Calculated properties

Calculations on Hg2Cd2SeS2Te in Pm (-2% uniaxial deformation along [010]) with r²SCAN yield a calculated band-gap energy of 0.0 eV.
Calculations on B2NP in I-42d with AM05 yield a volume of 9 Å^3/atom.
With rVV10, we obtain for Mg3BN3 in P63/mmc (+1.5% biaxial strain in the (0001) plane, other dimensions held) a minimum optical phonon frequency ω_min at the Γ point (imaginary modes negative) of 54.15 cm^-1.
Calculations on SrCoO6Br in P312 (+0.5% uniaxial strain along [0001]) with GGA-PBEsol (remark: without LO-TO splitting) yield a maximum zone-center phonon frequency (no LO-TO splitting) of 692 cm^-1.
Calculations on Ge6S2Te3Se in Cm with GGA-PBEsol (remark: doubtful) yield a harmonic mean of the directional hole effective masses of 0.092 m0.
With MACE-MPA-0 (machine-learned potential), we obtain for NiAs-type IrSb (uniaxial ε_[1-100] = +3.6%, ε⊥ = 0) an E_strain of 20.64 meV per atom and a uniaxial normal stress (compression negative) of 8.963 GPa.
Calculations on Be2Na2PAs in P-6m2 with mTASK yield a harmonic mean of the directional hole effective masses of 0.356 m0.
With HSE, we obtain for Sn4HgPbS2Te4 in Cm a calculated Eg (direct) of 0.805 eV.
Calculations on Ru2RhTa in I-4m2 (lattice parameters set to TaRhCu2 values) with r²SCAN yield an electron-phonon resistivity at 300 K of 14 uOhm cm.
With LDA, we obtain for BiSeI in C2/m (remark: doubtful: it includes the strain energy of another functional's geometry) a ΔHf of -0.6 eV atom⁻¹. Measurements on BiSeI (Pnma) find a formation enthalpy of -103 kJ/mol (at 298 K, by electromotive force measurements).
Calculations on HfZrIn in P4/nmm with HISS (remark: without LO-TO splitting) yield a maximum zone-center phonon frequency (no LO-TO splitting) of 184 cm^-1.
With RS-DDH, we obtain for Sr2GeO4 in P21/c a calculated Eg (direct) of 6.801 eV.
Calculations on Ca4Sn3As5 in Cm with rev-vdW-DF2 (remark: doubtful: it includes the strain energy of another functional's geometry) yield a ΔHf of -0.7 eV atom⁻¹.
With r²SCAN, we obtain for IrRhIn2 in Pmmm a volume of 17 Å^3/atom.
Calculations on TiSn3S5Se3 in R3m with HSE yield an electron effective mass m* of 0.47 m0.
With MACE-MPA-0 (machine-learned potential), we obtain for AuNaK2O in P4/mmm a bulk modulus B of 24 GPa.